First-principles data

compound & space group & functional & remark & formation energy per atom [eV/atom] & experiment \\
\hline
HfSe5 & Cmcm & SCAN & doubtful: it includes the strain energy of another functional's geometry & -0.7 & - \\
orthorhombic SnGe$_2$Se$_2$Te & Cmc2$_1$, no. 36 & vdW-DF2 & doubtful: it includes the strain energy of another functional's geometry & -0.2 & - \\
cubic Hg$_4$SrBa & F$\bar{4}$3m, no. 216 & AM05 & doubtful: it includes the strain energy of another functional's geometry & -0.4 & - \\
tetragonal CaBa$_3$ & P4/mmm, no. 123 & r2SCAN+SOC & - & 0.0 & - \\
tetragonal Al$_2$BP$_2$As & I$\bar{4}$m2, no. 119 & PET-OMAD-S+D3(BJ) (machine-learned potential) & - & -0.2 & - \\
tetragonal NiPtFe$_2$ & I4/mmm, no. 139 & DFT (PBEsol) & - & -0.1 & - \\
TaPd3 & P63/mmc & DFT (PBEsol) & - & -0.5 & TaPd3 (I4/mmm): formation enthalpy -144.4 kJ/mol, or -0.3742 eV/atom (direct synthesis calorimetry at 1473 K) \\
monoclinic Ga$_2$In$_3$As$_2$Sb$_3$ & C2, no. 5 & DFT (PBEsol) & - & -0.1 & - \\
hexagonal RuY$_6$Sb$_2$ & P$\bar{6}$2m, no. 189 & r2SCAN+SOC & doubtful: it includes the strain energy of another functional's geometry & -0.8 & - \\
ilmenite nickel(II) titanate & - & HSE06 hybrid DFT & not the ground state & -2.5 & formation enthalpy -287.35 kcal/mol (298 K) \\
orthorhombic MgPbGeSnSe$_4$ & Imma, no. 74 & r2SCAN meta-GGA & - & -0.6 & - \\
Ca2In3 & Fdd2 & r2SCAN+rVV10+SOC & doubtful: it includes the strain energy of another functional's geometry & -0.5 & - \\